DFT results

At the DFT-PBEsol level, Ti₆CuGa₂ in P6̄2m (same cell size and shape as Sc₆CuGa₂) shows a calculated VBM–CBM gap of 0.0 eV.
According to DD-r²SCANH, MgMoO4 in I41/a has a calculated VBM–CBM gap of 4.5 eV. Experimentally, MgMoO4 (C2/m) has a band gap of 4.97 eV (single crystal, optical absorption edge).
According to r²SCAN+D3(BJ), CaS₂C₂O₆F₆ in R3̄ (-2.4% equibiaxial strain in (0001)) has a calculated VBM–CBM gap of 7.5 eV.
According to GW (G₀W₀@PBE), Ca₃Ga₂O₆ in I4/mmm ([100] axis strained uniaxially by -2%) has a calculated VBM–CBM gap of 3.1 eV.
At the hybrid DFT (HSE06) level, ReNi7 in P-6m2 shows a calculated VBM–CBM gap of 0.0 eV.
According to OFR2, Ti₂NbVSi₄ in Pmmm (under biaxial strain of -4.5% in the (010) plane, other dimensions fixed) has a calculated VBM–CBM gap of 0.0 eV.
At the r²SCAN+SOC level, NbMo₁₅ in Pm3̄m shows a calculated VBM–CBM gap of 0.0 eV.
According to HISS, Sn₂MnSe₃S₃ in Cm (under biaxial strain of +1.5% in the (001) plane, other dimensions fixed) has a calculated VBM–CBM gap of 0.2 eV.
According to mBJ, AgCNSe in Pnnm (+1.2% equibiaxial strain in (010)) has a calculated VBM–CBM gap of 3.4 eV.
According to HSEsol, Cs2CdF4 in I4/mmm (on the lattice of Cs2MnF4) has a calculated VBM–CBM gap of 5.9 eV.
According to hybrid DFT (HSE06), Nb₈Re in I4/mmm has a calculated VBM–CBM gap of 0.0 eV.
According to hybrid DFT (HSE06), PbMoF6 in P312 (-3% uniaxial strain along [0001]) has a calculated VBM–CBM gap of 2.1 eV.
At the HSE06+D3(BJ) level, C₃₈H₄₀Cl₆N₆O₂S₂ in P1̄ (at a pressure of 2 GPa) shows a calculated VBM–CBM gap of 1.0 eV.
According to vdW-DF-cx, C₂H₄N₂Se₂ in P2₁/c has a calculated VBM–CBM gap of 1.7 eV.
According to DFT-PBEsol, ordered Zr₀.₇₅Ti₀.₂₅S₂ in P4̄3m has a calculated VBM–CBM gap of 0.6 eV.
According to PBEsol+SOC, Hf₂FeCo₆ in C2/m has a calculated VBM–CBM gap of 0.0 eV.
At the DFT-PBEsol level, LuNiSi₂ in Cmcm shows a calculated VBM–CBM gap of 0.0 eV.
At the MGGAC level, ordered GaSb₀.₅As₀.₅ in Cmmm (remark: doubtful: a label or description may not fit the structure that was computed) shows a calculated VBM–CBM gap of 1.0 eV. Experiment gives GaSb0.5As0.5 (alloy, F-43m) a band gap of 0.81 eV.
According to DFT (r2SCAN), 1T-TiTe₂ in P3̄m1 (-3% equibiaxial strain in (112̄0)) has a calculated VBM–CBM gap of 0.0 eV. Measurements on unstrained TiTe2 (P-3m1) find a band gap of 0 eV (metallic, no gap).
According to mBEEF, VMo₂TaSe₈ in P3m1 has a calculated VBM–CBM gap of 0.0 eV.
According to DFT-PBEsol, paramontroseite VO₂ has a calculated VBM–CBM gap of 0.0 eV. Experiment gives VO2 (P21/c) a band gap of 0.6 eV (298 K).
At the TASK level, In₃BP₄ in Amm2 shows a calculated VBM–CBM gap of 0.7 eV.
At the rev-vdW-DF2 level, ZrSe₃ in Cmcm (same cell size and shape as TiSe₃) shows a calculated VBM–CBM gap of 0.0 eV. Experimentally, unstrained ZrSe3 (ZrSe3 type, P21/m) has an optical gap of 1.25 eV.
At the DD-RSH-CAM level, Cu₂CdHfSe₄ in I4̄2m (+1% strain along [001], no Poisson relaxation) shows a calculated VBM–CBM gap of 2.4 eV.